* B2 AlPd (Pm-3m), -1.6% uniaxial strain along [110]: MEAM (force field) atomic volume 13.2 Å³/atom
* cadmium manganese telluride (CdMnTe2) (R3m, No. 160): DFT (LDA) (remark: not the ground state) atomic volume 31.4 Å³/atom
* aluminum gallium selenide (Al3GaSe6) (R3, No. 146): WC atomic volume 20.9 Å³/atom
* RuO4 (C2/c), at 4 GPa: r2SCAN+rVV10 atomic volume 12.4 Å³/atom
* Hf3N4 (I-43d): DFT (r2SCAN) atomic volume 15.3 Å³/atom
* HfMoVC2 (R3m): PET-OMat-S (machine-learned potential) atomic volume 12.1 Å³/atom
* intermetallic Zr3In2Ga3 (P-6m2, No. 187): PET-OMat-S (machine-learned potential) atomic volume 21.4 Å³/atom
* sodium copper rhenium oxide (NaCuRe2O8) (I-4, No. 82): DFT-PBEsol atomic volume 14.6 Å³/atom
* SrTiO3 (strontium titanate) (P4/mbm, No. 127): DFT-PBE atomic volume 12.2 Å³/atom; vs experiment: SrTiO3 (Pm-3m): volume = 11.91 Å³/atom (diffraction)
* intermetallic FeCo2Pt3Ni2 (P4mm, No. 99): DFT-PBEsol atomic volume 12.5 Å³/atom
* GaB2As3 (Imm2, No. 44), +1% equibiaxial strain in (001): PET-OMat-S (machine-learned potential) atomic volume 17.0 Å³/atom
* HfSi5C6 (P3m1, No. 156): GFN1-xTB (tight binding) atomic volume 12.1 Å³/atom
* V2CO (R-3m, No. 166), -4.5% equibiaxial strain in (0001): DFT-PBE atomic volume 8.9 Å³/atom
* titanium niobium tantalum carbide (TiNb2TaC4) (P2/m, No. 10), ε_[100] = +3%, uniaxial: DFT (r2SCAN) atomic volume 11.2 Å³/atom
* AlSb (P4/mmm): DFT-PBEsol atomic volume 25.0 Å³/atom; vs experiment: AlSb (F-43m): volume = 28.86 Å³/atom (diffraction)
* cobalt iridium nickel germanide (CoIrNi2Ge4) (Pm, No. 6): MACE-MPA-0 (machine-learned potential) atomic volume 14.2 Å³/atom
* sodium thallium cobalt oxide (Na3Tl3CoO4) (P63mc, No. 186): PBE+U atomic volume 17.6 Å³/atom
* RuIrNiCu (Pmm2), -1.5% uniaxial strain along [100]: PET-OMat-S (machine-learned potential) atomic volume 12.8 Å³/atom
* lithium silver indium sulfide (LiAgIn2S4) (I-4, No. 82): DFT-PBE atomic volume 24.3 Å³/atom
* B6N5As (R32, No. 155): GFN1-xTB (tight binding) atomic volume 9.5 Å³/atom
* SrNi2Ge2 (I4/mmm), +3% uniaxial strain along [001]: PET-OMat-S (machine-learned potential) atomic volume 18.3 Å³/atom
* europium strontium vanadium oxide (EuSrVO4) (I4mm, No. 107): PET-OMat-S (machine-learned potential) atomic volume 13.6 Å³/atom
* 2H-PbI2 (P-3m1), -0.75% biaxial strain in the (0001) plane: PET-OMat-S+D3(BJ) (machine-learned potential) atomic volume 41.5 Å³/atom; vs experiment: unstrained PbI2 (P-3m1): volume = 41.79 Å³/atom (diffraction)
* hafnium zirconium titanium nitride (HfZrTi2N4) (Cmmm, No. 65), +4.5% equibiaxial strain in (001): DFT-PBE atomic volume 11.6 Å³/atom
* Cu2In3Sn (Amm2): DFT-PBEsol atomic volume 20.3 Å³/atom
* indium scandium nitride (InScN2) (P3m1, No. 156), under 9 GPa: MACE-MPA-0 (machine-learned potential) atomic volume 13.5 Å³/atom
* hafnium platinum silicide (HfPtSi) (Pnma, No. 62), ε_[001] = -1.5%, uniaxial: PET-OMat-S+D3(BJ) (machine-learned potential) atomic volume 15.6 Å³/atom; vs experiment: unstrained HfPtSi (Pnma): volume = 15.91 Å³/atom (diffraction)
* indium gallium aluminum selenide (InGa2AlSe6) (R3, No. 146), +0.8% equibiaxial strain in (0001): DFT-PBEsol atomic volume 22.2 Å³/atom
* InGaAl2N4 (P-42m), +1% uniaxial strain along [100]: PET-OMat-S (machine-learned potential) atomic volume 12.2 Å³/atom
* gallium aluminum antimonide (GaAlSb2) (R3m, No. 160): PET-OMat-S (machine-learned potential) atomic volume 30.1 Å³/atom
* SiAs2O7 (P63/m, No. 176): MACE-MPA-0 (machine-learned potential) atomic volume 13.6 Å³/atom
* magnesium zinc mercury selenide (MgZn2HgSe4) (Pmm2, No. 25): DFT-PBE atomic volume 26.1 Å³/atom